Calculated properties

Crystal  Symmetry  System  Functional  Cell volume per atom [Å³ per atom]  measured
In2SSeTe  R3m  -  PBE+D3(BJ)  25.7  -
ZrNbF6  #225  -  PBE+U  18.1  -
NaFeO2  C2/m  -1.5% biaxial strain in the (001) plane  DFT (PBE)  10.6  unstrained NaFeO2 (Pna21): volume 13.60 Å³/atom (diffraction)
GeSiC2  P3m1  -  SevenNet-l3i5 (machine-learned potential)  11.4  -
NaPdIn  #216  at a pressure of 1.5 GPa  MS2  21.8  -
L12 PdAu3  -  -  DFT (PBEsol)  16.3  -
Na2NbPO6  R32  -  revPBE  16.5  -
L21 ZrCo2Sn  -  -  vdW-DF-C09  15.0  volume 15.13 Å³/atom (diffraction)
α-quartz silica  -  -1.2% uniaxial strain parallel to [0001]  SevenNet-0+D3(BJ) (machine-learned potential)  12.5  unstrained SiO2 (P3121): volume 12.58 Å³/atom (diffraction)
palladium  -  at a pressure of 5 GPa  GFN1-xTB (tight binding)  15.3  Pd (Fm-3m) at ambient pressure: volume 14.71 Å³/atom (diffraction)
wurtzite boron nitride  -  +0.5% biaxial strain parallel to (10-10)  GFN1-xTB (tight binding)  6.0  unstrained BN (F-43m): volume 5.91 Å³/atom (diffraction)
WReS2Se2  #187  +1.5% biaxial strain parallel to (0001)  optB88-vdW  19.9  -